Simulation summary

SCAN0 run on CsMg₃CdSb₃ [Pmm2] finished: theoretical band gap = 1.97 eV
r²SCAN+D3(BJ) run on TaNb₂S₃Se₃ [Cm] (remark: doubtful: it includes the strain energy of another functional's geometry) finished: energy of formation = -1.12 eV/atom
GW (G0W0@r²SCAN) run on ordered HfSi₀.₅Ge₀.₅O₄ [Cmmm] finished: theoretical smallest direct gap = 3.768 eV
rVV10 run on C₁₂H₁₂Br₄CuN₂ [P1̄], at 4 GPa finished: volume = 10.5 Å³/atom; vs expt.: C12H12Br4CuN2 (P-1) at ambient pressure: volume 12.62 Å³/atom (120 K, diffraction)
HSEsol run on Co₂NiAl [P4/mmm] finished: lowest optical phonon at the zone centre (negative if imaginary) = 181.0 cm⁻¹
DFT-PBEsol run on Sr₄NbSb₃O₁₄ [Cm], +1% biaxial strain in the (001) plane finished: volume = 14.2 Å³/atom
vdW-DF-cx run on TaPd₂In [P4/mmm] finished: energy of formation = -0.30 eV/atom
DFT-PBEsol run on HfTiAsB [P6₃mc], on the lattice of HfTiAsP finished: elastic constant C33 = 198.1 GPa, elastic constant C44 = 95.93 GPa, Poisson's ratio (Hill average) = 0.206, longitudinal speed of sound in a polycrystal = 4.941 km/s, transverse speed of sound in a polycrystal = 3.007 km/s, elastic Debye temperature = 384.5 K
DFT-r2SCAN run on NaIn₂I₃ [Immm] finished: mean electron mass = 0.40 m_e
DFT (LDA) run on BaMoS₄ [I4₁/a] (remark: doubtful: it includes the strain energy of another functional's geometry) finished: energy of formation = -1.06 eV/atom
DFT (LDA) run on TiW2O8 [P-3m1] (remark: doubtful: it includes the strain energy of another functional's geometry) finished: energy of formation = -2.64 eV/atom
DFT-PBEsol run on Li₂CdTe₂ [P2₁/m] finished: volume = 26.0 Å³/atom
DFT-HSE06 run on ScPt₆Cd [P4/mmm] finished: density of states within about 0.2 eV of the Fermi level = 0.655 states/eV per atom, shear modulus (Hill average) = 74.45 GPa, Young's modulus (Hill average) = 200.0 GPa, elastic constant C11 = 287.8 GPa, elastic constant C12 = 174.8 GPa, elastic constant C13 = 177.1 GPa
DFT-PBEsol run on Hf₃V₅Zn₂ [Amm2] finished: volume = 15.7 Å³/atom
DFT-PBEsol run on NaNCO [R3m], +1.2% biaxial strain in the (0001) plane finished: hole mass (harmonic mean over directions) = 2.495 m_e, energy relative to the unstrained cell = 0.251 meV/atom, mean in-plane stress, positive in tension = 0.444 GPa
DFT-r2SCAN run on ordered Si₀.₅Sn₀.₅ [P3m1] finished: volume = 27.2 Å³/atom
DFT-HSE06 run on Ta2HfC [P63/mmc], at 15 GPa finished: volume = 14.9 Å³/atom
DFT-r2SCAN run on AlRuNi₂C [P4/mmm] finished: bulk modulus = 237 GPa
AM05 run on Cs₄RbAuO₂Se [P4/mmm] finished: shear modulus (Hill average) = 9.02 GPa, Young's modulus (Hill average) = 23.75 GPa, elastic constant C11 = 38.15 GPa, elastic constant C12 = 9.11 GPa, elastic constant C13 = 12.80 GPa
DFT-PBEsol run on LiYbAu₂P₂ [P3̄m1] finished: energy of formation = -0.70 eV/atom
DFT-HSE06 run on PrAgO3 [R-3c] finished: largest spin moment on one atom = 1.770 μB
DFT-PBEsol run on MgSrCaFeO6 [F-43m] finished: density of states within about 0.2 eV of the Fermi level = 0.325 states/eV per atom, spin polarisation near the Fermi level = -89.87 %, largest spin moment on one atom = 2.195 μB
MS2 run on Ti6C [P-31m], on the lattice of Sc6C finished: density of states within about 0.2 eV of the Fermi level = 1.018 states/eV per atom
DFT-r2SCAN run on AgC₅N₆H₃ [P2₁/c], +2.4% uniaxial strain along [001], other dimensions held (remark: without LO-TO splitting) finished: top optical phonon = 3191 cm-1